hybrid DFT (HSE06) predicts that Ca2AgGaTe4 in I-42m has a calculated smallest direct gap of 2.191 eV.
hybrid DFT (HSE06) gives Zn₄CaSe₅ in I4̄m2, No. 119 a calculated smallest direct gap of 2.446 eV.
r2SCAN0 gives Sc3InN4 in I4/mmm a calculated smallest direct gap of 2.791 eV.
DD-r2SCANH+SOC gives Hf2Sn3S10 in P-3m1 (+1.8% shear strain between [11-20] and [0001]) a calculated smallest direct gap of 2.788 eV.
hybrid DFT (HSE06) gives AuCs₂As in Cmcm, No. 63 (under 2 GPa) a calculated smallest direct gap of 1.474 eV.
DFT (LDA) gives orthorhombic InYO₃ (biaxial ε_∥ = -1.6%, (010) plane) a calculated smallest direct gap of 2.716 eV.
evGW@r2SCAN predicts that Sc₂RbCl₇ in Cmmm, No. 65 (biaxial ε_∥ = +3%, (001) plane) has a calculated smallest direct gap of 6.665 eV.
DFT (r2SCAN) predicts that TaScO₄ in P2/c, No. 13 (with the lattice vectors of ScBiO₄) has a calculated smallest direct gap of 4.228 eV.
DD-r2SCANH gives Mg2Al2S3Te2 in P-3m1 a calculated smallest direct gap of 4.195 eV.
hybrid DFT (HSE06) predicts that Al₂In₃P₃As₂ in Imm2, No. 44 has a calculated smallest direct gap of 1.592 eV.
hybrid DFT (HSE06) gives Ca2As2O7 in P-1 a calculated smallest direct gap of 5.648 eV.
DD-r2SCANH+SOC predicts that Zn₃HgCdS₅ in R3m, No. 160 has a calculated smallest direct gap of 2.244 eV.
hybrid DFT (HSE06) gives InLuCsF₇ in Amm2, No. 38 a calculated smallest direct gap of 7.049 eV.
As measured, InAgS2 (chalcopyrite, I-42d) has a band gap of 1.9 eV (direct, at unspecified low temperature, electroreflectance). r2SCAN+SOC gives CuAu-type InAgS₂ a calculated smallest direct gap of 0.622 eV.
r2SCAN0 gives AlSc₅N₆ in P2/m, No. 10 a calculated smallest direct gap of 2.132 eV.
DFT (LDA) gives Ti₂Sr₂Ba₂Te₇Se in P1, No. 1 (under 6 GPa) a calculated smallest direct gap of 0.538 eV.
PBEsol+D3(BJ) predicts that Zn₂CaP₂ in P3̄m1, No. 164 (biaxial ε_∥ = -1.5%, (0001) plane) has a calculated smallest direct gap of 1.240 eV.
DSH predicts that CuMgKSe₂ in P2/c, No. 13 (under 4 GPa) has a calculated smallest direct gap of 3.957 eV.
DFT (PBEsol) gives TaLi₇O₆ in R3, No. 146 a calculated smallest direct gap of 4.713 eV.
HSEsol+SOC gives Ge₃Si₁₁ in R3m, No. 160 a calculated smallest direct gap of 1.846 eV.
DFT (PBEsol) predicts that RhAgCs₂Cl₆ in P3̄m1, No. 164 has a calculated smallest direct gap of 1.425 eV.
MGGAC predicts that Tl₂Li₃Br₅ in C2/m, No. 12 has a calculated smallest direct gap of 4.197 eV.
rev-vdW-DF2 predicts that bcc SeF₆ in Im3̄m, No. 229 has a calculated smallest direct gap of 3.722 eV.
In experiments on MgO (Fm-3m) at ambient pressure, the band gap is 7.83 eV. DFT (r2SCAN) predicts that h-BN-type MgO (under 8 GPa) has a calculated smallest direct gap of 4.386 eV.
As measured, BiKS2 (alloy, Fm-3m) has a band gap of 1.23 eV (diffuse reflectance). revPBE0 predicts that BiKS₂ in P3̄m1, No. 164 has a calculated smallest direct gap of 3.126 eV and a median energy of the optical transitions of 5.432 eV.
In the lab, PbSe (rocksalt, Fm-3m) at ambient pressure shows a smallest direct gap of 0.29 eV (300 K). DFT (LDA) gives PbSe in I4/mmm, No. 139 (under 2 GPa) a calculated smallest direct gap of 0.895 eV.
r2SCANh predicts that Ga₂CaSe₂Te₂ in C2, No. 5 has a calculated smallest direct gap of 2.824 eV.
DFT (PBEsol) gives ScIn2AlN4 in R-3m (at 4 GPa) a calculated smallest direct gap of 1.900 eV.
HISS predicts that RaLi₂SiSe₄ in I4̄2m, No. 121 has a calculated smallest direct gap of 3.316 eV, a hole mass (harmonic mean over directions) of 0.759 m_e, a shear modulus (Hill average) of 19.00 GPa, a Young's modulus (Hill average) of 48.86 GPa, an elastic constant C11 of 64.41 GPa and an elastic constant C12 of 32.43 GPa.
PBE0 predicts that AuCuCs₂Br₆ in I4/mmm, No. 139 has a calculated smallest direct gap of 2.026 eV.
Experiment gives unstrained Mg3N2 (Ia-3) a band gap of 2.8 eV. DFT (r2SCAN) gives Mg₃N₂ in P6₃/mmc, No. 194 (biaxial ε_∥ = -0.75%, (0001) plane) a calculated smallest direct gap of 1.962 eV.
MN12-SX predicts that Ge₄SSe₂Te in Cmmm, No. 65 has a calculated smallest direct gap of 0.991 eV.